First-principles data

## cubic TiVRhGa (F-43m), (110) slab, 4.3 Å film
GGA-PBEsol results
calculated Eg: 0.00 eV

## tetragonal Ti4TaN4 (I4/m), (100) slab, 10.0 Å film
HSE06 results
calculated Eg: 0.00 eV

## triclinic Ta5Pd (P-1)
GGA-PBEsol results
calculated Eg: 0.00 eV

## Zr8N2O (C2/m), (010) surface, 7.6 Å film
GGA-PBEsol results
calculated Eg: 0.00 eV

## Mg4AgCu (I422), (100) surface, 16.2 Å film
r²SCAN results
calculated Eg: 0.00 eV

## rhombohedral Ga2Al2NP3 (R3m)
HSE06 results
calculated Eg: 0.74 eV

## monoclinic Pb2SeTe (P2/m)
HSE06 results
calculated Eg: 0.83 eV
experiment: PbSe0.5Te0.5 (alloy, Fm-3m): band gap 0.3 eV (300 K, optical gap)

## tetragonal Co2ZnSi (P4/mmm), (110) slab, 7.6 Å film
r²SCAN results
calculated Eg: 0.00 eV

## HfZr2Ni4Ge2Si2 (Immm)
HSE06 results
calculated Eg: 0.00 eV

## Cs2UI6 (Fm-3m)
HSE06 results
remark: doubtful
calculated Eg: 0.00 eV

## trigonal Tl2CrF6 (P-3m1), (10-11) slab, 10.4 Å film
HISS results
calculated Eg: 2.79 eV

## HgTlCl, (100)-oriented film, about 9 Å thick (on the ordered crystal's own axes), with F for the outermost Cl
HISS results
calculated Eg: 1.44 eV

## WV3Se8 (Cm)
r²SCAN+D3(BJ) results
calculated Eg: 0.00 eV

## orthorhombic Ag3SiTe4 (Pmn2_1), (110) slab, 11.3 Å film
HSE03 results
calculated Eg: 0.00 eV

## monoclinic Sn5SiC2 (Pm)
vdW-DF2 results
calculated Eg: 0.00 eV

## tetragonal PrIr2Ge2 (P4/nmm)
GGA-PBEsol results
calculated Eg: 0.00 eV

## Mg2PtAg3O6 (C2/m), (100) surface, 7.6 Å film
HSE06 results
calculated Eg: 0.00 eV

## monoclinic In2AlF6 (C2/m), (010) slab, 14.5 Å film
HSE06 results
calculated Eg: 0.00 eV

## Nb (Cccm), (001) surface, 14.4 Å film
HSE06 results
calculated Eg: 0.00 eV
experiment: bulk Nb (phase not stated): band gap 0 eV (a metal, no gap)

## Sc2Pt5Zn (Pbam), (100) surface, 11.1 Å film
HSEsol results
calculated Eg: 0.00 eV

## monoclinic Ca2AlBiO6 (P2_1/c)
HSEsol results
calculated Eg: 3.33 eV

## Hf3BSe3 (P21/m)
HSE06 results
calculated Eg: 0.00 eV

## Ag3PSe4 (Pmn21), (100) surface, 11.8 Å film
HSE12 results
calculated Eg: 2.18 eV

## orthorhombic Co3Si (Cmcm), (001) slab, 7.3 Å film
HISS results
calculated Eg: 0.00 eV
experiment: bulk Co3Si (phase not stated): band gap 0 eV (metallic, no gap)